Calculated properties

yttrium scandium gallium nitride Y3Sc2Ga3N8 (space group Cm, No. 8), using the Y3Sc2In3N8 cell parameters / DFT (PBEsol) / directionally averaged hole effective mass (harmonic mean) 0.509 m_e
hcp Li (space group P63/mmc, No. 194) / DFT (PBEsol) / near-Fermi-level density of states (DOS, window half-width ≈ 0.2 eV) 0.489 states/eV per atom / average electron speed at the Fermi level 7.876 10⁵ m/s / direction-averaged ωp 6.515 eV / ab-plane unscreened plasma frequency 6.436 eV / unscreened plasma frequency along c 6.670 eV / bulk resistivity × MFP, directional mean 9.662 10⁻¹⁶ Ω m²; vs experimental value: Li (Im-3m): plasma energy = 6.4 eV (by fitting optical data)
ordered WS0.5Se1.5, atomically thin sheet, uniaxial strain of +3% in the sheet plane, transverse to the shortest primitive vector / DFT (PBE) / directionally averaged hole effective mass (harmonic mean) 0.425 m_e / E_strain 9.708 meV/atom / in-plane uniaxial stress (+ tensile, − compressive) 3.288 N/m
HfZrGe2O8 (space group I-4), -0.75% biaxial strain in the (001) plane / DFT (PBEsol) / a-axis lattice constant 4.823 angstrom / c 10.57 angstrom / density 7.332 g/cm3 / nearest-neighbor distance averaged over all atoms 1.832 angstrom / smallest first-neighbour distance of hafnium 2.112 angstrom / maximum distance from Hf to its first-shell neighbors 2.249 angstrom
ordered Ge0.5Si0.5O2 (space group P-3m1, No. 164) / r2SCAN meta-GGA (remark: doubtful) / directionally averaged hole effective mass (harmonic mean) 1.941 m_e
InAlPSb (space group P3m1, No. 156) / PET-OMAD-S (machine-learned potential) (remark: without LO-TO splitting) / highest-frequency Γ mode without LO–TO splitting 399 1/cm
Sn2CSi5 (space group Cmm2, No. 35), -2% strain applied along the [100] axis / DFT (PBEsol) / average volume per atom 20.1 Å3/atom
manganese vanadium ruthenium oxide MnV2RuO6 (space group R3, No. 146) / PET-OMat-S (machine-learned potential) / Hill shear modulus 52.73 GPa / VRH-averaged elastic modulus E 142.9 GPa / second-order elastic constant C11 224.0 GPa / second-order elastic constant C12 139.8 GPa / second-order elastic constant C13 131.0 GPa / second-order elastic constant C33 223.9 GPa
vanadium copper oxide VCuO2 (space group P63/mmc, No. 194), at p = 3 GPa / DFT (PBE) / net spin moment 0.50 Bohr magnetons per atom
InGa4P4Sb (space group R3m), +0.5% uniaxial strain along [0001] / DFT (PBEsol) / avg. transverse strain εT -0.083 %
cubic LaAlO3 (space group Pm-3m), +2.4% biaxial strain in the (001) plane / r2SCAN+rVV10 (remark: doubtful) / directionally averaged hole effective mass (harmonic mean) 0.913 m_e
lithium tantalum oxide LiTaO3 (space group Pm-3m, No. 221) / PET-MAD-S 1.6 (machine-learned potential) / average volume per atom 12.1 Å3/atom; vs experimental value: LiTaO3 (R3c): volume = 10.57 Å³/atom (293 K, diffraction)
vacancy-ordered double perovskite K2PtBr6, strained +3.6% in shear between [110] and [001] / PBE0@PBE / calculated bandgap 2.77 eV
Na4CuMnF8 (space group P4/mmm) / r2SCAN meta-GGA / net spin moment 0.42 Bohr magnetons per atom
lithium niobium osmium oxide Li2NbOsO6 (space group R3, No. 146), under biaxial strain of +2.4% in the (0001) plane / PBE+rVV10L / near-Fermi-level density of states (DOS, window half-width ≈ 0.2 eV) 0.562 states/eV per atom
TaMoCo3Ni3 intermetallic (space group Pm, No. 6) / DFT (PBE) / smallest first-neighbour distance of molybdenum 2.523 angstrom / maximum distance from Mo to its first-shell neighbors 2.619 angstrom
MgBe2P2 (space group P-3m1) / SCAN (remark: without LO-TO splitting) / highest-frequency Γ mode without LO–TO splitting 531 1/cm
diamond (C), under biaxial strain of -1% in the (111) plane / AIREBO (force field) (remark: without LO-TO splitting) / highest-frequency Γ mode without LO–TO splitting 1689 1/cm; vs experimental value: unstrained C (diamond, Fd-3m): highest zone-centre phonon = 1332.3 cm⁻¹ (triply degenerate, only first-order mode, Raman)
HfCoGa intermetallic (space group P-62m, No. 189), under biaxial strain of -4.5% in the (10-10) plane / DFT (PBEsol) / c 3.114 angstrom / density 12.20 g/cm3 / nearest-neighbor distance averaged over all atoms 2.443 angstrom / smallest first-neighbour distance of hafnium 2.517 angstrom / maximum distance from Hf to its first-shell neighbors 2.922 angstrom / ε⊥ (normal to the (10-10) plane) 4.223 %
hafnium titanium iridium silicide HfTiIr2Si4 (space group Pm, No. 6) / PET-MAD-S 1.6 (machine-learned potential) / average volume per atom 14.9 Å3/atom
ordered Sc0.5Ga0.5N (space group P3m1, No. 156) / DFT (PBE) / a-axis lattice constant 3.391 angstrom / c 5.313 angstrom / density 4.479 g/cm3 / nearest-neighbor distance averaged over all atoms 2.007 angstrom
ordered Sc0.6Al0.4N (space group I4/mmm, No. 139), strained +2.25% in shear between [110] and [001] / CHGNet 0.3.0 (machine-learned potential) / E_strain 0.655 meV/atom / shear stress σs 1.964 GPa
ordered Na0.5Li0.5Ge (space group Imm2, No. 44) / DFT-LDA / near-Fermi-level density of states (DOS, window half-width ≈ 0.2 eV) 0.138 states/eV per atom
Ta2NbW3 intermetallic (space group Cmmm, No. 65), under biaxial strain of +2% in the (001) plane / DFT (PBEsol) / calculated bandgap 0.00 eV
Zr2GeSiO8 (space group P3, No. 143) / DFT (PBEsol) / average volume per atom 24.0 Å3/atom
Cu2NiSn intermetallic (space group Pm, No. 6) / PET-OMat-S (machine-learned potential) / Hill shear modulus 43.47 GPa / VRH-averaged elastic modulus E 116.9 GPa / polycrystalline Poisson's ratio ν (Hill average) 0.345 / vL (polycrystal) 4.482 km/s / aggregate shear-wave velocity VS 2.181 km/s / Debye temperature from elastic constants 303.9 K
ordered CdS0.5Se0.5 (space group R-3m, No. 166), at p = 2 GPa / DFT (PBE) / a-axis lattice constant 3.931 angstrom / c 19.30 angstrom / density 6.478 g/cm3 / nearest-neighbor distance averaged over all atoms 2.764 angstrom / mean Cd-site bond distance (CN = 6) 2.782 angstrom
chromium selenide CrSe2, atomically thin sheet, uniaxial strain of +4% in the sheet plane, transverse to the shortest primitive vector / DFT (PBE) / near-Fermi-level density of states (DOS, window half-width ≈ 0.2 eV) 0.787 states/eV per atom / spin polarisation near the Fermi level 84.35 % / maximum spin magnetic moment on a single atom 2.385 μB / E_strain 7.741 meV/atom / in-plane uniaxial stress (+ tensile, − compressive) 1.687 N/m
SrIn2Ag intermetallic (space group P4/mmm, No. 123), +3% strain applied along the [100] axis / PET-OMat-S (machine-learned potential) / lowest optical-branch frequency at the BZ center (negative for an imaginary mode) 62.19 1/cm
Li2GaAlO4 (space group C2/m) / PET-OMAD-S+D3(BJ) (machine-learned potential) / average volume per atom 8.2 Å3/atom
CaZn2 intermetallic (space group P6/mmm, No. 191), at p = 3 GPa / DFT (PBEsol) / average volume per atom 19.6 Å3/atom
rutile-type ZrO2, under biaxial strain of +3.6% in the (001) plane / rigid-ion Morse (force field) / E_strain 43.55 meV/atom / direction-averaged in-plane stress σip (positive for tension) 14.54 GPa